DFT results

Compound, Space group, System, experiment, Functional, Remark, Result
zirconium carbide (ZrC), "R3m, #160", "Zr_i^{0}, 28-atom cell, C-rich", -, DFT-LDA, doubtful: it includes the strain energy of another functional's geometry, formation enthalpy 1.91 eV
In2GaAlO6, P-6m2, "Pb substituting for In, 1 in 6", -, PET-OMat-S (machine-learned potential), -, substitutional energy 2.43 eV
B20 nickel monosilicide, "P2_13, #198", -, -, AM05, -, density of states N(E) averaged over approximately E_F ± 0.2 eV 0.331 states/eV per atom
HgMgZn2S2Se2, P1, -, -, GGA-PBE, -, average nearest-neighbor distance around Mg (CN = 4) 2.530 angstrom
LiGaO2, P41212, "(001) surface, 9.6 Å film", -, HSE06@PBE, -, IP 7.70 eV
TiHf2GeO8, "P2, #3", -, -, PW91, doubtful: it includes the strain energy of another functional's geometry, ΔE_mix vs. P2/c HfTiO4 and P2/c HfGeO4 -4.298 meV atom⁻¹
PtAuSn8, C222, "(100) surface, 9.7 Å film", -, GGA-PBEsol, "doubtful: the cells may differ in a second way, such as a distortion that only some of them made, so their differences needn't come from the stated change", density of states N(E) averaged over approximately E_F ± 0.2 eV 0.514 states/eV per atom
Na3Cl2Br(110) surface, "I4/mmm, #139", 11.4 Å film, -, DFT-LDA, doubtful: it includes the strain energy of another functional's geometry, surface energy γ 0.25 J/m2
ZnHgCdTe3, "C2, #5", -, -, GGA-PBEsol, doubtful: it relaxed to a cell whose proportions differ from the given one's by over 8%, atomic volume 32.1 A^3/atom
MgKAs(100) surface, "P4/nmm, #129", 6.9 Å film, -, GGA-PBE, -, surface energy γ 0.53 J/m2
RuMo(11-20) surface, "P-6m2, #187", 8.2 Å film, -, optB88-vdW, -, density of states N(E) averaged over approximately E_F ± 0.2 eV 0.958 states/eV per atom
ordered Al0.5In0.5P, "P-4m2, #115", -, -, GGA-PBE, -, atomic volume 23.4 A^3/atom
cadmium chloride (CdCl2), "Pnnm, #58", -, CdCl2 (R-3m): volume 24.94 Å³/atom (diffraction), PET-OMat-S (machine-learned potential), -, atomic volume 26.1 A^3/atom
B2O3, R-3c, -, -, rev-vdW-DF2, doubtful, directionally averaged hole effective mass (harmonic mean) 1.944 m0
RuPd2NiGe2, P-4m2, "Mn substituting for Ru, 1 in 4", -, r2SCAN meta-GGA, -, density of states N(E) averaged over approximately E_F ± 0.4 eV 0.497 states/eV per atom; spin polarization around the Fermi energy -13.83 %; net μ_spin per cell 4.649 Bohr magnetons; maximum spin magnetic moment on a single atom 3.564 Bohr magnetons
Ag2Mg(001) surface, "Immm, #71", 17.7 Å film, -, DFT-LDA, -, density of states N(E) averaged over approximately E_F ± 0.2 eV 0.306 states/eV per atom
Hf2MoWFe8, P3m1, -, -, GGA-PBEsol, doubtful, density of states N(E) averaged over approximately E_F ± 0.4 eV 1.268 states/eV per atom; spin polarization around the Fermi energy 2.43 %; maximum spin magnetic moment on a single atom 1.144 Bohr magnetons
ordered AlSb0.75As0.25, "P-43m, #215", -, -, GGA-PBE, -, a-axis length 6.107 angstrom
chromium(III) oxychloride (CrOCl), "Pmmn, #59", "sheet, 3 layers", -, r2SCAN+rVV10, -, E_vac − E_CBM 4.81 eV
NiFe3B2(110) surface, "Fmm2, #42", 3.6 Å film, -, GGA-PBEsol, -, magnetization M 1.13 μB/atom
ThSbSe, "P4/nmm, #129", "V_Sb^{0}, 24-atom cell, from the pure elements", -, r2SCAN meta-GGA, doubtful, formation enthalpy 0.88 eV
Zr6CN5, "Cmmm, #65", "O_N (site 3 of 3), 10% O", -, WC, -, density of states N(E) averaged over approximately E_F ± 0.4 eV 0.316 states/eV per atom
Al6Ag, "C2/m, #12", -, -, MACE-MPA-0 (machine-learned potential), -, E_f 0.02 eV atom⁻¹
TiWO4(010) surface, "Cmmm, #65", 3.5 Å film, -, PET-MAD-S 1.6 (machine-learned potential), -, surface energy γ 1.33 J/m2
CdZn2O3(100) surface, "Cmc2_1, #36", 10.2 Å film, -, r2SCAN+D4, -, IP 6.57 eV
GeSi4C, "P3m1, #156", "V_Si^{0} (site 2 of 4), 24-atom cell, from the pure elements", -, GGA-PBEsol, -, formation enthalpy 3.05 eV
AlInS3, "Cm, #8", "sheet, 1 layer", -, revPBE+D3, doubtful, IP 6.55 eV
Tl2Au(101) surface, "I4/mcm, #140", 4.5 Å film, -, GGA-PBE, doubtful, density of states N(E) averaged over approximately E_F ± 0.2 eV 0.502 states/eV per atom
ordered In0.5Ga0.5Se, "Cm, #8", "sheet, 1 layer", -, optB86b-vdW, -, E_vac − E_CBM 4.36 eV
NaCl-type cesium iodide(001) surface, -, 7.6 Å film, CsI (Pm-3m): electron affinity 0.1 eV, GGA-PBE, -, E_vac − E_CBM 1.54 eV
HInO2(100) surface, "Pmn2_1, #31", 8.3 Å film, "HInO2 (Pmn21): optical gap 3.7 eV (at an unstated temperature, by diffuse reflectance, on a powder)", GGA-PBE, -, calculated min. direct gap 1.400 eV
AgAu5(100) surface, "C2/m, #12", 21.5 Å film, -, DFT-LDA, -, workfunction 5.49 eV